V$_6$N$_2$O (P$\bar{3}$1m) / HSE06 / calculated band gap 0.00 eV
Na$_2$ThP$_2$ (P$\bar{3}$m1), under uniaxial strain of +4.5% in the [0001] direction / r2SCAN / mean transverse strain -0.757 %
SrCu$_2$O$_2$ (I4$_1$/amd), under uniaxial strain of -2% in the [001] direction / PBEsol (remark: without LO-TO splitting) / top optical phonon 630 cm-1
Ba$_3$Mn$_2$O$_5$ (Immm), in the Ba$_3$Cu$_2$O$_5$ lattice / r2SCAN (remark: without LO-TO splitting) / top optical phonon 532 cm-1
SrCa$_2$Sb$_2$ (P$\bar{3}$m1) / DD-RSH-CAM / calculated band gap 1.87 eV
Sr2RuAlO6 (Fm-3m), +1.5% biaxial strain in the (001) plane / HSE12s (remark: not the ground state; without LO-TO splitting) / top optical phonon 851 cm-1
Sr2Pd3 (Immm) / PBEsol / bulk modulus 71 GPa
Sc$_3$PtCu$_2$ (P2/m) / LDA / density of states within about 0.4 eV of the Fermi level 0.726 states/eV per atom
NaLiSrSiO$_4$ (I$\bar{4}$) / RPA@r²SCAN / energy of mixing from Li2SrSiO4 and Na2SrSiO4 in the I-42m structure -13.32 meV/atom
CaFe$_2$Al$_3$ (P4/mmm), in the CaRu$_2$Al$_3$ lattice / HSE06 (remark: without LO-TO splitting) / top optical phonon 331 cm-1
Sr$_2$TiO$_3$F$_2$ (P4/nmm) / HSE06 / calculated band gap 3.95 eV; vs experiment: band gap = 3.36 eV (powder, 295 K, diffuse reflectance)
TiRu$_5$Si$_4$ (P4/mmm) / PBEsol / density of states within about 0.2 eV of the Fermi level 0.273 states/eV per atom / shear modulus (Hill average) 108.5 GPa / Young's modulus (Hill average) 286.6 GPa / elastic constant C11 488.3 GPa / elastic constant C12 130.3 GPa / elastic constant C13 170.5 GPa
Al$_4$GaAs$_5$ (Imm2) / OFR2 / volume 22.7 Å³/atom
LaHS2 (P21/m), -1% uniaxial strain along [100] / HISS / volume 22.2 Å³/atom
Ag4Zn2InGa (Cmmm), +1.5% uniaxial strain along [001], other dimensions held / r2SCAN / mean distance to the nearest neighbour 2.866 Å / shortest distance from Zn to its first shell of neighbours 2.855 Å / longest distance from Zn to its first shell of neighbours 3.003 Å
Mg$_3$CuAg$_2$ (P4/mmm) / PET-MAD-S 1.6 (machine-learned potential) (remark: without LO-TO splitting) / top optical phonon 272 cm-1
ScZr2Al (P4/mmm) / LDA (remark: without LO-TO splitting) / top optical phonon 291 cm-1
Ti$_3$Ta$_2$NbMn$_3$Ru$_3$ (Cmm2) / r²SCAN+rVV10 / energy of formation -0.45 eV/atom
HfNbCS (P$\bar{6}$m2) / PBEsol / lowest optical phonon at the zone centre (negative if imaginary) 86.74 cm⁻¹ / resistivity from phonons at 300 K (in the basal plane) 22.18 μΩ cm / resistivity from phonons at 300 K (along c) 52.74 μΩ cm / electron-phonon coupling constant λ 0.557 / electrons' mean free path at 300 K 4.966 nm
CsKNaSb (P-3m1) / LDA / calculated smallest direct gap 0.571 eV
Sc$_2$Fe$_3$Ir (R$\bar{3}$m) / SevenNet-l3i5 (machine-learned potential) / lowest optical phonon at the zone centre (negative if imaginary) 93.72 cm⁻¹
AuGa$_7$ (Fm$\bar{3}$m) / HSE06 / bulk modulus 61 GPa
HfPdCoSi$_2$ (I$\bar{4}$m2) / HSE06 (remark: without LO-TO splitting) / top optical phonon 555 cm-1
RbAlPH (P63mc) / M05-2X / calculated band gap 4.87 eV